Crystal & Space group & Method & Atomic volume [Å3/atom] & experimental value \\
\hline
AgPd2F6 & C2/m & r²SCAN & 16.8 & - \\
C22H16F6O2S2 & P-1 & r2SCAN+rVV10 & 10.3 & volume 11.29 Å³/atom (298 K, diffraction) \\
V12Ge3As & Pmmm & r²SCAN & 13.2 & - \\
La2IrPd3Sn4 & P-4m2 & r²SCAN & 22.5 & - \\
BiP$_2$O$_7$ & P2$_1$, #4 & r²SCAN & 15.2 & - \\
CaIrInGa & Cmc2$_1$, #36 & r²SCAN & 20.7 & - \\
Li$_2$UNbO$_6$ & P2$_1$/c, #14 & r2SCAN+U & 11.7 & - \\
BiMnOsO$_6$ & P4$_2$nm, #102 & r2SCAN+U & 12.6 & - \\
RbZnSbTe$_3$ & Cmcm, #63 & r2SCAN+rVV10 & 33.4 & - \\
zinc indium telluride & I$\bar{4}$2m, #121 & r2SCAN+rVV10 & 33.6 & - \\
Nb5O9 & P-1 & r²SCAN & 11.8 & - \\
CoPt$_2$Zn & Pmmm, #47 & r²SCAN & 13.9 & - \\
Sr5InGa4 & P4/mmm & r²SCAN & 30.3 & - \\
Mg$_3$RhIn$_3$ & C2/m, #12 & r²SCAN & 21.0 & - \\
C$_{30}$H$_{26}$CuN$_4$O$_4$ & P$\bar{1}$, #2 & r2SCAN+rVV10 & 9.5 & - \\
CaLa$_2$Ni$_6$Pt$_3$ & R$\bar{3}$m, #166 & r²SCAN & 16.2 & - \\